Calculated properties

When Sr2SCl2 (P-3m1) is calculated with rVV10 (remark: doubtful: it relaxed to a cell whose proportions differ from the given one's by over 8%), the lowest optical phonon frequency at Γ (imaginary shown as negative) is 79.25 cm-1. When PtCu2 (P-62m) (on the lattice of NiCu2) is calculated with r2SCAN meta-GGA, the density of states N(E) averaged over approximately EF ± 0.2 eV is 0.384 states/eV per atom. When CaZn2Cu4 (I4/mmm) is calculated with HSE06 hybrid DFT, the density of states N(E) averaged over approximately EF ± 0.2 eV is 0.249 states/eV per atom. We ran DFT (PBEsol) on GaAl2P2Sb (I-4m2) (+1% biaxial strain in the (001) plane) and found that its energy difference ΔE with respect to the unstrained lattice is 1.494 meV atom⁻¹ and its ⟨σ∥⟩ (tension positive) is 1.064 GPa. We ran DFT (PBEsol) on Lu2InS (R-3m) and found that its volume is 22.3 Å³ per atom. We ran r2SCAN meta-GGA on Mo3As2P (P-62c) and found that its density of states N(E) averaged over approximately EF ± 0.4 eV is 0.423 states/eV per atom, its frequency of the highest optical mode at Γ in the computed cell is 367.5 cm-1 and its formation energy referenced to the P-6m2 phases of MoP and MoAs is 19.60 meV atom⁻¹. When ZrTe (P-6m2) is measured, the volume is 23.68 Å³/atom (diffraction). We ran PET-OMAD-S (machine-learned potential) on ZrTe (Fm-3m) and found that its volume is 24.3 Å³ per atom. When AlBAs2 (P-4m2) (-0.75% biaxial strain in the (001) plane) is calculated with r2SCAN meta-GGA (remark: without LO-TO splitting), the top zone-centre optical mode is 637 cm-1. We ran r2SCAN meta-GGA on Ti2InB6 (R-3m) and found that its lowest optical phonon frequency at Γ (imaginary shown as negative) is 162.7 cm-1. When unstrained CdSnO3 (Pnma) is measured, the band gap is 3.0 eV (powder). When CdSnO3 (P2_1/m) (-1.5% uniaxial strain along [010]) is calculated with HSE12, the calculated lowest direct band-gap energy E_dir is 2.914 eV. We ran r2SCAN meta-GGA on Cr3Si-type Mo3Sn (-3% biaxial strain in the (001) plane, other dimensions held) and found that its calculated E_gap is 0.00 eV. When MnCoNi4 (Pmm2) (at 5 GPa) is calculated with MEAM (force field), the volume is 10.9 Å³ per atom. When CsMgAs (C2/m) is calculated with r2SCAN meta-GGA, the density is 3.711 g/cc, the mean nearest-neighbor separation is 3.024 angstrom, the lattice parameter along the a axis is 19.68 angstrom, the b is 4.573 angstrom, the unit-cell edge length c is 4.616 angstrom and the conventional unit-cell parameter β is 90.09 degrees. When Hg3SSe2 (C2/c) is calculated with PET-OMat-S (machine-learned potential) (remark: without LO-TO splitting), the top zone-centre optical mode is 322 cm-1. We ran DFT-LDA on CaCdAsH (P6_3mc) (remark: doubtful) and found that its average ε∞ is 9.834 and its orientationally averaged refractive index in the long-wavelength limit is 3.136. We ran HSE06+D3(BJ) on TaMoSSe3 (P3m1) and found that its bulk elastic modulus is 66 GPa. We ran TM on TaV2Mn (Immm) and found that its volume is 13.7 Å³ per atom. When HfMoSi (P-62m) is calculated with HISS, the density of states N(E) averaged over approximately EF ± 0.2 eV is 0.545 states/eV per atom. When ordered WSe0.25Te1.75 (Cm) is calculated with rVV10, the volume is 26.0 Å³ per atom. In experiments on RbI (Pm-3m), the bulk modulus is 10.1 GPa (CsCl structure, high-pressure phase, equation-of-state fit extrapolated to zero pressure, high-pressure X-ray diffraction). When B2 RbI is calculated with DFT (PBEsol), the bulk elastic modulus is 14 GPa. When CdHfO3 (Cmcm) (on the lattice of CaHfO3) is calculated with HSE06+BSE, the refractive index at 589 nm including excitonic effects is 2.215. We ran SCAN on Cd5STe2Se2 (P1) (remark: doubtful: it includes the strain energy of another functional's geometry) and found that its ΔHf is -0.62 eV atom⁻¹. Experiment gives SrZnO2 (Pnma) at ambient pressure a volume of 13.90 Å³/atom (diffraction). When SrZnO2 (R-3m) (at 12 GPa) is calculated with HSE06 hybrid DFT, the volume is 16.2 Å³ per atom. We ran r2SCAN meta-GGA on K4InIBr4 (I4/m) and found that its average ε∞ is 3.148, its orientationally averaged refractive index in the long-wavelength limit is 1.774 and its ne − no is 0.208. When Zr6C2O (P-31m) is calculated with r2SCAN meta-GGA, the density is 6.424 g/cc, the mean nearest-neighbor separation is 2.304 angstrom, the lattice parameter along the a axis is 5.729 angstrom, the unit-cell edge length c is 5.341 angstrom and the mean distance between the oxygen site and the 6 closest atoms is 2.316 angstrom. When CrCu3As2 (P-4m2) is calculated with HSE06 hybrid DFT, the ΔHf is -0.06 eV atom⁻¹. When In2Ga2PAs3 (R3m) (+2% biaxial strain in the (10-10) plane) is calculated with DFT (PBEsol), the volume is 25.4 Å³ per atom. When SrSnSe2 (R-3m) is calculated with GW (G0W0@r2SCAN), the calculated E_gap is 1.77 eV. When Sn3Si4Ge7 (R3m) is calculated with LDA+SOC, the density of states N(E) averaged over approximately EF ± 0.4 eV is 0.102 states/eV per atom. We ran DFT (PBEsol) on Mg3NbSbO8 (R3m) (remark: doubtful) and found that its orientationally averaged effective hole mass (harmonic average) is 1.249 m_e. When La2PdCu (P4/mmm) is calculated with PET-OMat-S (machine-learned potential), the lowest optical phonon frequency at Γ (imaginary shown as negative) is 41.09 cm-1. We ran HISS+SOC on Cd2As2O7 (C2/c) and found that its calculated E_gap is 4.93 eV.